With r²SCAN, we obtain for Ba4GaGe3 (Pmm2) a second-order elastic constant C11 of 61.9 GPa, a second-order elastic constant C12 of 17.4 GPa, a second-order elastic constant C13 of 13.0 GPa, a second-order elastic constant C22 of 65.8 GPa, a second-order elastic constant C23 of 22.4 GPa and a second-order elastic constant C33 of 46.0 GPa.
Calculations on C4H7N5O2 (P21/c) with r2SCAN+rVV10 yield a V/N of 9 Å³ per atom. Measurements on it find a volume of 9.25 Å³/atom (153 K, diffraction).
Calculations on ZrTi4S8 (R-3m) with r²SCAN yield a distance between the nearest titanium and sulfur atoms of 2.42 Å and a distance between the nearest zirconium and sulfur atoms of 2.54 Å.
Calculations on V3Al2C (P4132) with r²SCAN yield a V/N of 12 Å³ per atom.
With r²SCAN, we obtain for La2Pd6GeB (R-3m) a plasma frequency ωp of 2.89 eV, a root-mean-square Fermi velocity of 2.87 ×10⁵ m/s, a ρ0 × λ of 19.0 ×10⁻¹⁶ Ω m², a lowest free-carrier plasma energy of 2.27 eV, an ωp,max of 3.83 eV and a resistivity–mean free path product along the best axis of 11.2 ×10⁻¹⁶ Ω m².
Calculations on Ca2AlWO6 (P21/c) with r2SCAN+U yield a modulus of elasticity in shear of 91.6 GPa, a Young's modulus of 237 GPa, a lateral contraction ratio ν of 0.29, a density of 5.85 g cm⁻³, a bulk modulus under hydrostatic loading of 189 GPa and a universal anisotropy index (5G_V/GR + KV/KR − 6) of 0.11.
Calculations on Ni8Sb (I4/mmm) with r²SCAN yield an electronic density of states at the Fermi level N(EF) of 1.07 per eV per atom.
Calculations on Ni4Zn3Sn (I4/mmm) with r²SCAN yield an electric field gradient (EFG) Vzz at nickel nuclei of -1.09 ×10²¹ V/m², an asymmetry parameter of the electric field gradient at Ni of 0.11, a size of the Ni NMR quadrupolar coupling CQ of 4.27 MHz, a highest pure quadrupole resonance frequency of nickel of 2.14 MHz, an electric field gradient (EFG) Vzz at tin nuclei of -4.05 ×10²¹ V/m² and an asymmetry parameter of the electric field gradient at Sn of 0.00.